Calculated properties

* ZrTiO4 (Cmmm, No. 65), under biaxial strain of -0.8% in the (100) plane: GGA-PBEsol energy relative to the unstrained cell 2.677 meV/atom, mean in-plane stress, positive in tension -4.356 GPa
* B19 MgCd: GGA-PBEsol lattice constant a 4.923 Å, lattice constant b 3.205 Å, lattice constant c 5.187 Å, density 5.547 g/cm³, mean distance to the nearest neighbour 3.017 Å; vs lab value: a = 5 Å (oP4, on the paper's own axes)
* La2MgIn9 (P-3m1, No. 164), under biaxial strain of +3% in the (0001) plane: GGA-PBE volume 28.2 Å³/atom
* Ag3Cu3AlSn (Pm, No. 6): MACE-MPA-0 (machine-learned potential) bulk modulus 90 GPa
* CaTaO3 (Pm-3m, No. 221): GGA-PBE volume 12.8 Å³/atom
* Sr2TiSnO6 (Fm-3m, No. 225): B3LYP calculated smallest direct gap 4.955 eV
* Ba2ZrPbO6 (P4/mmm): GGA-PBEsol calculated band gap 1.32 eV
* Na4AgTl3 (P-4m2, No. 115): PET-OMAD-S (machine-learned potential) shear modulus (Hill average) 9.93 GPa, Young's modulus (Hill average) 26.26 GPa, elastic constant C11 44.75 GPa, elastic constant C12 6.72 GPa, elastic constant C13 22.71 GPa, elastic constant C33 28.44 GPa
* beta′-AgZn (Pm-3m, No. 221): PET-OMat-S (machine-learned potential) bulk modulus 86 GPa
* TaNb4N5 (Cm): PET-MAD-S 1.6 (machine-learned potential) volume 10.9 Å³/atom
* MnBi2Te4 (R-3m), +1.5% biaxial strain in the (0001) plane: rev-vdW-DF2 volume 32.0 Å³/atom; vs lab value: unstrained MnBi2Te4 (R-3m): volume 31.69 Å³/atom (diffraction)
* Mn (Fm-3m, No. 225): GGA-PBE (remark: doubtful) elastic constant C44 177.7 GPa, Poisson's ratio (Hill average) 0.295, longitudinal speed of sound in a polycrystal 7.419 km/s, transverse speed of sound in a polycrystal 4.003 km/s, elastic Debye temperature 601.6 K; vs lab value: Mn (A12, I-43m): transverse speed of sound 3280 m/s, or 3.28 km/s; Mn (cubic): Poisson's ratio 0.24; Mn (phase not stated): Debye temperature 410 K (low temperature limit); Mn (α, I-43m): longitudinal speed of sound 5560 m/s (293 K)